DFT results

wurtzite BeO [P63mc], at 20 GPa by WC => calculated bandgap 8.3 eV; vs experiment: BeO (P63mc) at ambient pressure: band gap = 10.6 eV
ordered Al₀.₂₅Ga₀.₇₅P [P4̄3m] by PET-OMat-S (machine-learned potential) => mean atomic volume 21 Å³ per atom
zinc-blende BP [F-43m] by GW (G0W0@PBE) => calculated bandgap 1.9 eV; vs experiment: band gap = 2.0 eV (298 K)
Pb₂Si [Fm3̄m] by PBE => mean density of states in a window of roughly ±0.2 eV centred on E_F 0.402 states/eV per atom, mean magnitude of the group velocity on the Fermi surface 7.489 10⁵ m/s
B2 RuAl [Pm-3m] by PBE => mean density of states in a window of roughly ±0.2 eV centred on E_F 0.814 states/eV per atom, mean magnitude of the group velocity on the Fermi surface 5.439 10⁵ m/s, modulus of rigidity (Hill average) 107.7 GPa, modulus of elasticity (Hill average) 274.8 GPa, single-crystal elastic constant C11 316.9 GPa, single-crystal elastic constant C12 148.5 GPa; vs experiment: shear modulus = 106 GPa (polycrystal, experimental column of Table 8), Young's modulus = 267 GPa (B2)
VC₂ [P6/mmm], keeping the VB₂ lattice by PBEsol => ρ_0λ averaged over transport directions 3.760 10⁻¹⁶ Ω m², product of resistivity and electron mean free path in the ab plane 3.675 10⁻¹⁶ Ω m², c-axis resistivity–mean free path product 3.943 10⁻¹⁶ Ω m²
cubic cadmium monosulfide [F4̄3m] by PET-OMAD-S (machine-learned potential) => modulus of rigidity (Hill average) 16.58 GPa, modulus of elasticity (Hill average) 45.54 GPa, single-crystal elastic constant C11 72.16 GPa, single-crystal elastic constant C12 53.96 GPa, single-crystal elastic constant C44 24.74 GPa, highest Gamma-point phonon wavenumber of the calculated cell 279.0 cm⁻¹; vs experiment: CdS (P63mc): shear modulus = 15 GPa, Young's modulus = 42 GPa
Ta2WN3 [P-62m] by r²SCAN => mean density of states in a window of roughly ±0.2 eV centred on E_F 0.446 states/eV per atom, modulus of rigidity (Hill average) 149.4 GPa, modulus of elasticity (Hill average) 390.2 GPa, single-crystal elastic constant C11 502.2 GPa, single-crystal elastic constant C12 266.2 GPa, single-crystal elastic constant C13 210.1 GPa
antifluorite disodium selenide [Fm3̄m], ε_[001] = -3%, uniaxial by PBEsol => mean atomic volume 25 Å³ per atom; vs experiment: unstrained Na2Se (Fm-3m): volume = 26.31 Å³/atom (diffraction)
zinc-blende CdTe [F-43m], +0.8% uniaxial strain along [110] by r2SCAN+D3(BJ) => elastic strain energy 0.257 meV/atom, uniaxial tensile stress (negative in compression) 0.312 GPa
LiBGeO₄ [I4̄] by PBEsol => ΔH_f -2.2 eV atom⁻¹
Ti₂CN [P4/mmm] by LDA => single-crystal elastic constant C13 131.6 GPa, single-crystal elastic constant C33 642.6 GPa, single-crystal elastic constant C44 205.1 GPa, ν_VRH 0.204, longitudinal wave velocity of the polycrystalline aggregate 10.54 km/s, transverse acoustic velocity v_T in polycrystalline form 6.428 km/s; vs experiment: Ti2CN (alloy, Fm-3m): Poisson's ratio = 0.17 (sound velocity)
rocksalt burnt lime by PET-OMAD-S (machine-learned potential) => modulus of rigidity (Hill average) 76.16 GPa, modulus of elasticity (Hill average) 185.6 GPa, single-crystal elastic constant C11 217.8 GPa, single-crystal elastic constant C12 55.89 GPa, single-crystal elastic constant C44 73.12 GPa, highest Gamma-point phonon wavenumber of the calculated cell 378.0 cm⁻¹; vs experiment: shear modulus = 76.1 GPa (lime, polycrystal, 298 K, 98% dense, ultrasonic interferometry), Young's modulus = 200 GPa (ceramic), C11 = 224 GPa (cubic), C12 = 61 GPa (rock-salt, single crystal, 300 K), C44 = 80 GPa (Brillouin scattering)
Sc₂In [P6₃/mmc] by r²SCAN => mean atomic volume 23 Å³ per atom
AlBP₂ [R3m] by PET-OMAD-S (machine-learned potential) (remark: without LO-TO splitting) => highest phonon wavenumber at q = 0 (without LO–TO splitting) 697 cm⁻¹
SrAlGeH [P3m1], -1% biaxial strain in the (0001) plane by PBEsol => hole effective mass (harmonic mean over directions) 0.588 mₑ, modulus of rigidity (Hill average) 43.31 GPa, modulus of elasticity (Hill average) 103.3 GPa, single-crystal elastic constant C11 152.8 GPa, single-crystal elastic constant C12 43.46 GPa